Simulation summary

1. Li6UO6 in R-3m: DFT-PBEsol atomic volume 11.4 Å³/atom [experiment: volume 11.35 Å³/atom (diffraction)]
2. Ba2MnTeO6 in I4/mmm: SevenNet-l3i5 (machine-learned potential) (remark: not the ground state) atomic volume 14.5 Å³/atom [experiment: Ba2MnTeO6 (Fm-3m): volume 13.84 Å³/atom (100 K, diffraction)]
3. rhombohedral HgZn6S7 in R3m: DFT-PBEsol atomic volume 20.0 Å³/atom
4. C11b Cr2Al in I4/mmm, +2% uniaxial strain along [100]: DFT-PBEsol atomic volume 12.3 Å³/atom
5. Ba4Zr3TiO12 in P4/mmm, at 4 GPa: DFT-r2SCAN atomic volume 14.1 Å³/atom
6. Fe5Co2Ni in I4/mmm, -1% biaxial strain in the (001) plane: EAM (force field) atomic volume 11.4 Å³/atom
7. hexagonal MgAl2P2 in P63/mmc: DFT-HSE06 atomic volume 19.3 Å³/atom
8. tetragonal Nb4P5 in I4/m, (001) biaxial strain, ε = +0.5%: DFT-PBEsol atomic volume 16.7 Å³/atom
9. cubic CaCu in Pm-3m: DFT-r2SCAN atomic volume 22.0 Å³/atom
10. tetragonal TiNbSi2As2 in P4mm: DFT-r2SCAN atomic volume 15.9 Å³/atom
11. orthorhombic GaScO3 in Cmcm: SevenNet-0 (machine-learned potential) atomic volume 10.0 Å³/atom
12. hexagonal Ni3AuIn2 in P6/mmm, (0001) biaxial strain, ε = -0.8%: DFT-PBEsol atomic volume 16.2 Å³/atom
13. rhombohedral B7N5P2 in R3m, (11-20) biaxial strain, ε = +0.75%: DFT-PBEsol atomic volume 7.4 Å³/atom
14. monoclinic C8H7Cl4N2O2 in P21/m, external pressure of 4.5 GPa: SCAN+rVV10 atomic volume 9.8 Å³/atom [experiment: C8H7Cl4N2O2 (P21/m) at ambient pressure: volume 11.99 Å³/atom (100 K, diffraction)]
15. tetragonal Ni5GaP in P4/mmm: PET-OMat-S (machine-learned potential) atomic volume 11.6 Å³/atom
16. tetragonal Lu3Ru2Al in P4/mmm: PET-OMAD-S (machine-learned potential) atomic volume 19.0 Å³/atom